CeNiSi2 (Cmcm): theory against experiment

Band gap. Calculations give 0.00 eV with LDA, 0.00 eV with PBE, 0.00 eV with PBE+rVV10L, 0.00 eV with r²SCAN, 0.00 eV with PBEsol and 0.00 eV with r2SCAN+rVV10. Experiment gives 0 eV (a metal, no gap).

Density. Calculations give 6.28 g/cm³ with r2SCAN+rVV10, 6.23 g/cm³ with PBE and 6.25 g/cm³ with r²SCAN. Measurements give 6.12 g/cm³ (CeNiSi2 type, X-ray density, X-ray diffraction).